DFT results

- Sr3W2O8F2 [P-1]: r²SCAN volume per atom 15.1 Å³/atom
- CaNi2Si2 [I4/mmm]: PBE volume per atom 15.4 Å³/atom
- TlLuTe2 [R-3m]: r²SCAN+rVV10 modulus of elasticity in shear 23 GPa, modulus of elasticity 58 GPa
- KYZrS4 [Pmma]: r²SCAN+rVV10 density ρ 2.98 g/cc, energy relative to competing phases 3 meV atom⁻¹, E_coh 5.39 eV per atom
- TlAgS [Pnma]: r²SCAN+rVV10 bulk modulus B0 49 GPa
- Hg2P2Se6 [C2/c]: r²SCAN density ρ 5.77 g/cc, energy relative to competing phases -27 meV atom⁻¹, E_coh 2.48 eV per atom [experiment: density = 6.15 g/cm³ (monoclinic, calculated from X-ray cell)]
- RbTlGeO4 [I-4]: HSE06 total magnetic moment per atom 0.00 μB/atom
- KLi2Br3 [P-4m2]: r²SCAN+rVV10 calculated band gap Eg 5.13 eV
- NiRh2O6 [P42/mnm]: r²SCAN+U formation enthalpy -0.94 eV per atom
- cubic CuTi2S4: r²SCAN+rVV10 volume per atom 17.6 Å³/atom [experiment: volume = 17.89 Å³/atom (293 K, diffraction)]
- Fe3Ir [Fm-3m]: r²SCAN density ρ 11.74 g/cc, energy relative to competing phases 7 meV atom⁻¹, E_coh 5.44 eV per atom, N(EF) 0.28 per eV per atom
- ordered Hf0.5Zr0.5I2 [Pmn21]: r²SCAN+rVV10 formation enthalpy -0.95 eV per atom
- AlPO4 [I-4]: AFQMC on cohesion (against r²SCAN) AFQMC correction to the cohesive energy -0.02 eV per atom
- Lu2O2Se [P-3m1]: rev-vdW-DF2 density ρ 9.40 g/cc, energy relative to competing phases -74 meV atom⁻¹
- Mn2N [P4/nmm]: r²SCAN calculated band gap Eg 0.00 eV
- MgOsSi [Fdd2]: r²SCAN total magnetic moment per atom 0.00 μB/atom